Calculated properties

Crystal, Symmetry, Case, Method, Remark, Result
RuSn, "Pm-3m, No. 221", 99Ru nuclear gamma resonance (NGR) spectrum, r2SCAN, -, chemical isomer shift of Ru relative to ruthenium metal -0.79 mm/s; quadrupole coupling eQV_zz at the Ru site 0.00 mm/s
Nb3W, Fm-3m, -, r2SCAN, -, compression modulus 208 GPa
CeAg₂Sc₂S₆, "C2/m, No. 12", -, r2SCAN, -, calculated E_gap 0.82 eV
GaAl2Te3, C2/m, -, r²SCAN+rVV10 shifted to the HSE06 gap, -, long-wavelength refractive index 2.80; optical permittivity ε_opt 7.83; RI at 589 nm 3.15; optical birefringence (λ → ∞) 0.107; Δn at 589 nm 0.098; photon energy hν at the 1 per micron onset of direct absorption 2.36 eV
MgNiIrIn, "F-43m, No. 216", -, r2SCAN, "metallic, and in good metals electrons carry most of the heat", K/G 2.92; vl 4.44 km s⁻¹; shear-wave speed cs 2.15 km s⁻¹; Debye velocity 2.42 km s⁻¹; Debye temp. 290 K; minimum lattice contribution to the thermal conductivity 0.79 W/(m K)
ScAl₂CON, "R-3m, No. 166", -, r2SCAN, -, average Bader volume of Sc 8.6 Å³; average Bader volume of Al 4.0 Å³; average Bader volume of C 18.5 Å³; average Bader volume of O 13.6 Å³; average Bader volume of N 18.1 Å³
Zn₂MnTeO₆, "C2/c, No. 15", -, HSE06, -, calculated E_gap 1.88 eV
CeEr₃S₆, "P2₁/m, No. 11", -, r2SCAN, "One compound that might be among its lowest competing phases, CeErS3 (from the Materials Project, space group Pnma, with 60 atoms in its primitive cell), went uncalculated, so the energy above the hull may be too low", energy above the hull (EAH) 0.0 meV/atom
Fe3Al2B2, Cmmm, -, r2SCAN, -, enthalpy of formation -0.27 eV per atom
C6H7Br2NO, P21/c, -, r²SCAN+rVV10, -, mean atoms-in-molecules (AIM) charge on C 0.26 e; mean atoms-in-molecules (AIM) charge on H 0.15 e; mean atoms-in-molecules (AIM) charge on O -1.15 e; mean atoms-in-molecules (AIM) charge on N -1.33 e; mean atoms-in-molecules (AIM) charge on Br -0.06 e
W₄Cr₉, "R-3m, No. 166", -, r2SCAN, -, single-crystal elastic constant C11 413 GPa; single-crystal elastic constant C12 220 GPa; single-crystal elastic constant C13 164 GPa; single-crystal elastic constant C33 461 GPa; single-crystal elastic constant C44 97.5 GPa; single-crystal elastic constant C14 14.0 GPa
C₅H₆O₄Zn, "P2/c, No. 13", -, r²SCAN+rVV10, -, "Zn 3d electron count per atom (filled states) 9.9; zinc 3d band centre (filled states only, valence band top at zero) -3.83 eV; H 1s electron count per atom (filled states) 0.7; hydrogen 1s band centre (filled states only, valence band top at zero) -3.95 eV; C 2p electron count per atom (filled states) 2.5; carbon 2p band centre (filled states only, valence band top at zero) -4.22 eV"
Ta₂Mn₃Co, "R-3m, No. 166", -, r2SCAN, -, hyperbolic bandwidth 0.00 eV; interband ε2 averaged over 800–2500 nm 40
CsUOSe₂, "P2₁/m, No. 11", -, r²SCAN+rVV10, -, me* 24.00 mₑ
Ca₂Ce₃PuN₆, "C2/m, No. 12", -, r2SCAN, -, calculated band gap in the presence of spin-orbit coupling 0.00 eV
Sr₄Pd₂Zn, "Cm, No. 8", -, r2SCAN, -, average Bader volume of Sr 25.8 Å³; average Bader volume of Pd 41.2 Å³; average Bader volume of Zn 43.2 Å³
Pd₅Cu₄In, "P4/mmm, No. 123", -, r2SCAN, -, electronic density of states at the Fermi level N(EF) 0.25 per eV per atom
D03-type V₃Ga, -, -, r2SCAN, -, compression modulus 152 GPa
AgNb14O36, Immm, -, r2SCAN, -, magnetic moment per atom 0.02 μB per atom
V6NiSb, Pm-3, -, r2SCAN, -, "normalized volume derivative of the magnetic moment, (V/M)(dM/dV) 1.19; bulk modulus B 188 GPa"
Sr₅Ca₄, "I4/mmm, No. 139", -, r2SCAN, -, atomic volume 50.3 Å³ per atom
YMgSi, P-62m, -, r2SCAN, -, color coordinate L* 76; CIELAB red-green coordinate a* -1; color parameter b* -2; chroma (C*ab) 3
TlVCl₃, "P6₃/mmc, No. 194", -, r²SCAN+U+rVV10, -, mean atoms-in-molecules (AIM) charge on Tl 0.81 e; mean atoms-in-molecules (AIM) charge on V 1.41 e; mean atoms-in-molecules (AIM) charge on Cl -0.74 e
Ca4YPt5, P4/mmm, -, r2SCAN, -, electronic density of states at the Fermi level N(EF) 0.21 per eV per atom